Computed values

r²SCAN predicts that Na2VFeO4 (#5) has a calculated E_g sampled on the k-grid (possibly larger than the full-zone gap, set to 0 when less than 0.1 eV) of 0.00 eV.
r2SCAN+rVV10 gives ordered GeS0.25Se0.75 (#6) (+1% strain applied along the [100] axis) a calculated band gap E_g of 1.14 eV. When GeS0.25Se0.75 (alloy, Pnma) is measured, the band gap is 1.27 eV (nanostructure, diffuse reflectance).
GGA-PBEsol gives ordered Sc0.5In0.5N (#166) (+1% (10-10) biaxial strain) a lowest zone-center optical phonon frequency (negative if imaginary) of 125.5 1/cm.
rSCAN predicts that YNi2B2Ge (#139) (remark: doubtful: it includes the strain energy of another functional's geometry) has a heat of formation of -0.16 eV atom⁻¹.
optB86b-vdW predicts that Cd6SSe3Te2 (#12) (remark: doubtful: it includes the strain energy of another functional's geometry) has a heat of formation of -0.42 eV atom⁻¹.
r2SCAN+D3(BJ) predicts that gamma-CuBr (F-43m) has an atomic volume of 22.3 A^3/atom. Experiment gives it a volume of 23.09 Å³/atom (diffraction).
GGA-PBEsol gives Fe2Pt3Ni3 (P4mm) (+1% uniaxial strain along [001]) an atomic volume of 12.6 A^3/atom.
MACE-MPA-0 (machine-learned potential) predicts that InSnO3Br (#47) has a Hill-averaged shear modulus G_H of 48.37 GPa and a Young's modulus (Voigt–Reuss–Hill average) of 124.5 GPa.
PET-OMAD-S (machine-learned potential) predicts that TiW (#221) (+1% (001) biaxial strain) has an elastic strain energy of 1.106 meV atom⁻¹ and an avg. in-plane stress (+ = tension) of 1.086 GPa.
HSE06@PBE gives 10H-SiC (P3m1) (-2% uniaxial strain along [0001]) a calculated band gap E_g of 2.84 eV. Experiment gives unstrained SiC (4H, P63mc) a band gap of 3.25 eV (indirect).
HSE gives PdCu2O4 (#88) (fixed NiCu2O4 cell) a calculated band gap E_g of 0.00 eV.
GW (G₀W₀@PBE) predicts that rock-salt SrSe has a calculated band gap E_g of 3.48 eV. In the lab, it shows a band gap of 3.81 eV (single crystal, optical spectra).
GGA-PBE predicts that Hf3Ta2WN6 (P-6) has an atomic volume of 11.9 A^3/atom.
GGA-PBEsol predicts that CuSnF6 (#148) (-2% strain applied along the [0001] axis) has a cell parameter a of 5.249 Å, a length of lattice vector c of 13.58 Å, a ρ of 4.553 g/cm^3, an avg. NN distance r_NN of 1.991 Å, a shortest Sn–neighbor distance in the first coordination shell of 1.990 Å and a maximum first-shell Sn–neighbour separation r_max of 1.990 Å. Experimentally, unstrained CuSnF6 (R-3) has a = 5.13, c = 13.82 Å (diffraction).
GGA-PBEsol predicts that AgAu7O4 (P2/m) has a ρ of 12.58 g/cm^3, an avg. NN distance r_NN of 2.055 Å, a cell parameter a of 4.762 Å, a lattice parameter b of 6.068 Å, a length of lattice vector c of 7.318 Å and a β angle of the conventional unit cell of 104.5 deg.
GGA-PBEsol predicts that ordered Ga0.5Al0.5As0.25Sb0.75 (#160) (-0.75% strain applied along the [0001] axis) has a lowest zone-center optical phonon frequency (negative if imaginary) of 36.12 1/cm.
GGA-PBEsol predicts that NaInClI (#123) (fixed NaLiClI cell) has an avg. NN distance r_NN of 2.855 Å and a mean bond length between the In site and its 6 nearest neighbours of 2.914 Å.
vdW-DF-cx predicts that Cu2CN2 (#139) (-2.25% biaxial strain in (100), no Poisson relaxation) (remark: without LO-TO splitting) has a highest phonon wavenumber at q = 0 (without LO–TO splitting) of 1995 1/cm.
RPBE gives IrSi (#216) (P = 12 GPa) an atomic volume of 18.1 A^3/atom. In experiments on IrSi (Pnma) at ambient pressure, the volume is 13.99 Å³/atom (diffraction).
GGA-PBE gives a nanosheet of NbS2 (biaxially strained in plane by +1.5%) a DOS within ~0.2 eV of E_F of 0.621 states/eV per atom.
GGA-PBEsol predicts that SiGe5 (#119) (P = 4.5 GPa) has an atomic volume of 21.3 A^3/atom.
GGA-PBEsol gives ordered PbZr0.5Ti0.5O3 (#99) (+1.2% (110) biaxial strain) a cell parameter a of 4.000 Å, a length of lattice vector c of 8.528 Å, a ρ of 7.907 g/cm^3, an avg. NN distance r_NN of 2.066 Å, a shortest Zr–neighbor distance in the first coordination shell of 1.965 Å and a maximum first-shell Zr–neighbour separation r_max of 2.059 Å.
GFN1-xTB (tight binding) predicts that VW3S2Se6 (#6) has a compression modulus of 51 GPa.
r²SCAN gives Ag2PbO2 (C2/c) (-1.5% biaxial strain in the (001) plane) an atomic volume of 17.4 A^3/atom. Measurements on unstrained Ag2PbO2 (C2/c) find a volume of 17.34 Å³/atom (diffraction).